First-principles data

| formula | space group | system | functional | remark | result | measured |
|---|---|---|---|---|---|---|
| α-germanium(II) selenide | - | - | r2SCANh | - | lattice constant a 11.236 Å; lattice constant b 3.788 Å; lattice constant c 4.642 Å | a = 10.842, b = 3.839, c = 4.395 Å (295 K, powder XRD, on the paper's own axes) |
| SrGa2O4 | P21/c | - | DFT (LDA) | - | lattice constant a 8.232 Å; lattice constant b 8.852 Å; lattice constant c 10.554 Å; cell angle β 93.98 degrees | - |
| B20 MnSi | P213 | - | r2SCANh | - | volume 12.1 Å³/atom | volume 11.82 Å³/atom (diffraction) |
| monoclinic lithium zirconium oxide | - | - | vdW-DF-cx | - | volume 10.1 Å³/atom | - |
| orthorhombic PdSe2 | Pbca | - | vdW-DF3-opt2 | without LO-TO splitting | top optical phonon 197 cm-1 | highest zone-centre phonon 271.5 cm⁻¹ (orthorhombic puckered pentagonal layered, 300 K, Raman) |
| crednerite CuMnO2 | - | - | DFT (PBE) | - | theoretical band gap 0.67 eV | - |
| orthorhombic thulium orthoferrite | - | - | BLYP | of the electrons alone, at long wavelengths | refractive index 3.52; birefringence 0.235 | - |
| K4Nb2S11 | Pca21, orthorhombic | on the r2SCAN+rVV10 structure | PBE0 | - | theoretical band gap 3.01 eV | - |
| Na3Si17 | Fd-3m | - | r2SCAN0 | - | volume 19.7 Å³/atom | - |
| mullite-type Bi2Fe4O9 | - | - | r2SCAN+U | in its own antiferromagnetic order | net moment 0.00 μB/atom | - |
| Y3Sc2Al3O12 (yttrium scandium aluminium garnet) | Ia-3d, cubic | - | r2SCANh | - | theoretical band gap 5.88 eV | band gap 6.0 eV (garnet, 298 K) |
| powellite (calcium molybdenum oxide) | - | - | optB86b-vdW | - | volume 12.9 Å³/atom | volume 12.98 Å³/atom (diffraction) |
| chalcopyrite copper aluminum selenide | - | - | B3LYP | - | lattice constant a 5.725 Å; lattice constant c 11.184 Å | a = 5.602, c = 10.944 Å (chalcopyrite) |
| orthorhombic samarium monoaluminate | - | - | vdW-DF3-opt2 | - | volume 10.5 Å³/atom | volume 10.46 Å³/atom (diffraction) |
| titanium aluminium carbide 312 MAX phase | - | - | DFT (r2SCAN) | - | longitudinal speed of sound 9.08 km/s; transverse speed of sound 5.69 km/s; Debye temperature 799 K | longitudinal speed of sound 8.88 km/s (polycrystal, ultrasonic pulse-echo), transverse speed of sound 5440 m/s (312 MAX phase), Debye temperature 760 K (from elastic constants, elastic measurements) |
| C15 NbCo2 | Fd-3m | - | HSEsol | - | spin moment of Nb 0.00 μB; spin moment of Co 1.91 μB | - |
| H3PO4 (orthophosphoric acid) | P21/c, monoclinic | - | optB86b-vdW | - | lattice constant a 5.743 Å; lattice constant b 4.784 Å; lattice constant c 11.479 Å; cell angle β 95.15 degrees | - |
| ceria (cerium(IV) oxide) | Fm-3m, cubic | - | MS2 | - | lattice constant a 5.413 Å | a = 5.41 Å (fluorite, X-ray diffraction) |
| Fe2P | P-62m | - | DFT (PBE) | - | energy of formation -0.47 eV/atom | formation enthalpy -161 kJ/mol (298 K) |
| stannite CZGeSe | - | - | revPBE | - | energy of formation -0.33 eV/atom | - |
| skutterudite cobalt triarsenide | Im-3, cubic | - | MS2 | - | lattice constant a 8.149 Å | a = 8.204 Å (skutterudite, 298 K) |
| C15 GdFe2 | Fd-3m, cubic | - | DFT (LDA) | - | net moment 1.44 μB/atom | net moment 1.31 μB/atom (at 5 K, by SQUID magnetometry, on a polycrystal) |
| SmPO4 | P21/c | - | HSEsol | - | volume 11.6 Å³/atom | volume 11.85 Å³/atom (diffraction) |
| Sm2Ti2O5S2 | I4/mmm, tetragonal | on the r2SCAN structure | DD-RSH-CAM | 4f levels left out | theoretical least direct gap 2.70 eV | band gap 2.0 eV |
| tetragonal trizinc diphosphide | - | - | hybrid DFT (HSE06) | - | volume 18.7 Å³/atom | volume 18.59 Å³/atom (diffraction) |
| monazite-type strontium selenate | - | - | rVV10 | - | energy of formation -1.79 eV/atom | formation enthalpy -1143 kJ/mol (298 K) |
| Cs2AgF4 | Cmce, orthorhombic | - | PBE0 | - | net moment 0.14 μB/atom | saturation moment per atom 0.1143 μB (K2NiF4-type layered perovskite, powder, 5 K, field-magnetization scan) |
| CeIn3 | Pm-3m | - | RPBE | - | energy of formation -0.41 eV/atom | formation enthalpy -47.88 kcal/mol (AuCu3 type, 298 K, DTA) |
| tetragonal BiOI | P4/nmm | on the r2SCAN+rVV10 structure | B3LYP | it relaxed far from the starting structure | theoretical band gap 2.73 eV | band gap 1.76 eV |
| rock-salt sodium fluoride | Fm-3m, cubic | - | RPBE | - | electronic permittivity 1.82 | electronic permittivity 1.74 |
| CaSnSiO5 | C2/c | - | DFT (PBE) | - | lattice constant a 6.798 Å; lattice constant b 8.981 Å; lattice constant c 7.264 Å; cell angle β 113.69 degrees | a = 6.668 Å (X-ray diffraction, on the paper's own axes) |
| LiGdF4 | I41/a | - | vdW-DF2 | - | isotropic shear modulus 30.9 GPa; isotropic Young's modulus 81.6 GPa; isotropic Poisson's ratio 0.321; elastic constant C11 107 GPa; elastic constant C12 51.6 GPa; elastic constant C13 58.1 GPa | - |